Calculated properties

[r2SCAN] Mo4ScW in C2/m, uniaxially strained by +2% along [001], zero transverse strain: density of states within about 0.2 eV of the Fermi energy = 0.670 states/eV per atom, E(ε) − E(0) = 7.073 meV per atom, uniaxial stress σ (positive in tension) = 6.966 GPa
[HSE06] MnTe4Ti in P-3m1: net spin moment = 0.5 μB/atom
[HSE06+D3] C2H6Hg in P21/c: computed direct band gap = 5.376 eV
[SevenNet-l3i5 (machine-learned potential)] Ag2CoO2Se2Sr2 in I4/mmm: bulk modulus B = 63 GPa
[PBEsol] Cd3Mg2Te5 in R3m, +0.8% (0001) biaxial strain: directionally averaged hole effective mass (harmonic mean) = 0.249 mₑ, E(ε) − E(0) = 0.811 meV per atom, average in-plane stress (σ_xx + σ_yy)/2 (tensile > 0) = 0.539 GPa
[r2SCAN] LaRu2Zr2 in I4/mmm: computed band gap = 0.0 eV
[PBEsol+DMFT] Ca2MnS3 in P-3m1, with the lattice vectors of Ca2MgS3: maximum long-time d-shell magnetic moment in the paramagnetic phase = 4.796 μB, largest instantaneous d-electron local moment = 4.816 μB
[OFR2] B2Ir2Sn in I4/mmm: density of states within about 0.2 eV of the Fermi energy = 0.297 states/eV per atom
[PBEsol] GeHf3Ru3Si2 in P-62m (remark: without LO-TO splitting): ω_max(Γ) = 381 cm-1
[PBEsol] Mn2Fe3Pd3 in R-3m (remark: not the ground state): enthalpy of formation = 0.1 eV per atom
[PET-MAD-S 1.6+D3(BJ) (machine-learned potential)] YAuSnS3 in Cmcm: atomic volume = 24 A^3/atom
[r²SCAN+rVV10] anticotunnite magnesium silicide: computed band gap = 0.0 eV; vs experiment: Mg2Si (antifluorite, Fm-3m): band gap = 0.78 eV
[r2SCAN] AuV in R-3m: atomic volume = 15 A^3/atom
[HSE06] CuS2Y in C2/m: computed band gap = 2.5 eV
[HSE06+D3(BJ)] C2H4O2SSe in Pc, at 4.5 GPa: atomic volume = 10 A^3/atom; vs experiment: C2H4O2SSe (Pc) at ambient pressure: volume = 11.87 Å³/atom (173 K, diffraction)
[HSE06+D3(BJ)] C7H7ClO4 in P-1, at 1 gigapascals (remark: doubtful: the cell isn't fully relaxed): computed direct band gap = 3.845 eV, directionally averaged hole effective mass (harmonic mean) = 4.235 mₑ
[LDA] Co2NbV3 in P4/mmm: net spin moment = 0.0 μB/atom
[PET-OMAD-S (machine-learned potential)] AgRh7 in Fm-3m: atomic volume = 14 A^3/atom
[r²SCAN+D3(BJ)] S2Se4V2W in P3m1, [11-20]–[1-100] shear strain: +3%: max. atomic spin moment m_s = 1.089 μB, E(ε) − E(0) = 3.445 meV per atom, shear stress component = 1.835 GPa
[HSE06] potassium pentaselenide (K2Se5) in C2/m: atomic volume = 30 A^3/atom
[PBEsol+DMFT] AgCuNi8 in P4/m: computed band gap = 0.0 eV
[PBEsol+DMFT] Cu2Fe5Pd in Imm2: maximum long-time d-shell magnetic moment in the paramagnetic phase = 2.040 μB, largest instantaneous d-electron local moment = 2.513 μB
[HSE06] Pb6S2SeTe3 in Pmmm, -0.75% biaxial strain in the (001) plane: atomic volume = 31 A^3/atom
[PBEsol] Ge3NiPt2Ti2Zr in P1, P1 chemical order, 50% hetero-pairs: atomic volume = 17 A^3/atom